Simulation summary

compound	space group	system	functional	remark	volume [A^3/atom]	experiment
brookite TiO2	Pbca	-1.6% uniaxial strain along [001]	PBEsol	-	10.6	unstrained TiO2 (Pbca): volume = 10.72 Å³/atom (diffraction)
Sc2S3	C2/m	-1.5% uniaxial strain along [010]	WC	-	20.5	-
Sc4ZrZn	P4/mmm	-	PBEsol	-	21.6	-
PtSSe	C2/m	+2.4% (100) biaxial strain	HSE06+D3(BJ)	-	20.5	-
ZrPtNiZn	I-4m2	-	HSE06	-	15.4	-
NaRhS2	P-3m1	+2% uniaxial deformation along [11-20]	PBEsol	-	17.7	-
Sc2Ni4BCSi2	Amm2	-	HSE06	-	11.5	-
Ti2Te	I4/mmm	-	HSE06	-	17.9	-
Fe4GaZn	P-1	-	HSE06	-	13.1	-
ordered SrTe0.6S0.2Se0.2	Cm	-	rMS-RPBEl	-	35.6	-
MgSc2SeSTe2	P1	-	r2SCAN	-	32.6	-
PtCu2	Cmcm	-	PBEsol	-	12.7	-
BaCaZn	I4mm	-	PET-OMAD-S (machine-learned potential)	-	34.3	-
YAgO2	P2/m	-	MACE-MPA-0 (machine-learned potential)	-	16.2	-
FeGaSi	F-43m	-	HSEsol	doubtful: a missing or small moment may come from starting with too little spin, or none	13.3	-
ordered In0.5Ga0.5Al2NAs2	Cm	-	PBEsol	doubtful: it relaxed to a cell whose proportions differ from the given one's by over 8%	19.3	-
Ba2SrSnSe3S	Pm	-	PET-MAD-S 1.6 (machine-learned potential)	-	32.0	-
IrPt2	C2/m	-	HSE06	-	14.7	-
wurtzite MgSe	P63mc	-1.2% (10-10) biaxial strain	r2SCAN	-	25.9	-
HfWN	P31m	-	MACE-MPA-0 (machine-learned potential)	-	13.7	-
Fe2AlSi	P4/mmm	-2.4% (100) biaxial strain	PBEsol	-	10.5	-
ZrInZn2	P4/mmm	-	r²SCAN-L	-	18.3	-
Ga5N2P2As	R3m	-	HSE06	-	17.0	-
Pb3ZnS2Se2	R3m	-	PBEsol	-	24.3	-